First-principles data

K3InI4 in I4/mmm, +2% uniaxial strain along [100]; DFT (LDA); energy relative to the unstrained cell 1.974 meV/atom; uniaxial stress, positive in tension 0.763 GPa
B19 WIr in Pmma, -0.75% biaxial strain in the (010) plane; DFT (PBEsol); volume 14.6 Å³ per atom [experiment: unstrained WIr (Pmma): volume = 14.78 Å³/atom (diffraction)]
Sc$_2$SbTe in R3m, #160; DFT (PBEsol); longitudinal speed of sound in a polycrystal 4.577 km/s; transverse speed of sound in a polycrystal 2.568 km/s; elastic Debye temperature 292.0 K
Ti6Zn2C in P-62m; hybrid DFT (HSE06); energy of formation -0.23 eV per atom
TiRh$_3$ in R-3m, #166; DFT (LDA); calculated band gap 0.00 eV [experiment: TiRh3 (Pm-3m): band gap = 0 eV (a metal, no gap)]
CdCu$_2$Zn$_2$Se$_5$ in R3m, #160; SevenNet-l3i5 (machine-learned potential); bulk modulus 55 GPa
antifluorite Li$_2$O; DSH; calculated band gap 8.76 eV [experiment: band gap = 8.0 eV (single crystal)]
Hf$_6$Mn$_3$Ni$_2$Ir in Immm, #71; DFT (r2SCAN); density 13.44 g/cm³; mean distance to the nearest neighbour 2.731 Å; lattice constant a 4.486 Å; lattice constant b 6.330 Å; lattice constant c 13.45 Å; mean distance from Ir to its 8 nearest neighbours 2.762 Å
NbTaV in Imma, #74; hybrid DFT (HSE06); calculated band gap 0.00 eV
Ir$_3$Mg in Cmmm, #65; LDA (VWN); density of states within about 0.2 eV of the Fermi level 0.789 states/eV per atom; mean Fermi velocity 4.911 10⁵ m/s
LuWN$_3$ in P2$_1$/m, #11; DFT (r2SCAN); transverse speed of sound in a polycrystal 2.272 km/s; elastic Debye temperature 307.5 K
hexagonal Mn$_3$Ge, -1.5% strain applied along the [0001] axis; DFT (PBEsol); volume 11.4 Å³ per atom
LuTaO4 in P2/c, +2.4% uniaxial strain along [010], other dimensions held; DFT (r2SCAN); energy relative to the unstrained cell 2.249 meV/atom; uniaxial stress, positive in tension 2.356 GPa
pyrite FeS$_2$; DFT (r2SCAN) (remark: without LO-TO splitting); top optical phonon 448 cm⁻¹ [experiment: highest zone-centre phonon = 430 cm⁻¹ (pyrite, cubic, single crystal, 300 K, micro-Raman)]
W$_3$Mo$_5$ in Im-3m, #229, lattice parameters set to Nb$_3$Mo$_5$ values; mBEEF; density of states within about 0.2 eV of the Fermi level 0.509 states/eV per atom
TiC in I4/mmm, #139; hybrid DFT (HSE06); volume 10.0 Å³ per atom [experiment: TiC (Fm-3m): volume = 10.13 Å³/atom (diffraction)]
AuCuCoSn in P3m1, #156, pressure: 10 GPa; DFT (PBEsol); density of states within about 0.2 eV of the Fermi level 0.609 states/eV per atom; mean Fermi velocity 3.658 10⁵ m/s; Drude plasma energy (mean over directions) 4.182 eV; Drude plasma energy (in the basal plane) 4.435 eV; Drude plasma energy (along c) 3.626 eV; resistivity times mean free path, ρλ (mean over directions) 11.77 10⁻¹⁶ Ω m²
LaGe5 in Immm, +1.5% biaxial strain in the (100) plane; DFT (r2SCAN) (remark: without LO-TO splitting); top optical phonon 213 cm⁻¹
Ti$_2$NbSn in Ama2, #40; DFT (PBEsol); calculated band gap 0.00 eV
ZnTiIrGa in F-43m, #216; DFT (PBEsol); energy of formation -0.53 eV per atom
InCu$_2$Sn$_4$ in R-3m, #166; rVV10; density of states within about 0.2 eV of the Fermi level 0.376 states/eV per atom
CuAu$_2$Zn in P4/mmm, #123; AM05; energy of formation -0.16 eV per atom
AuPS$_2$ in Pm, #6, -1% isotropic strain within the (100) plane; DD-r2SCANH; calculated smallest direct gap 2.035 eV
RuPt in P4/nmm, #129; hybrid DFT (HSE06) (remark: without LO-TO splitting); top optical phonon 254 cm⁻¹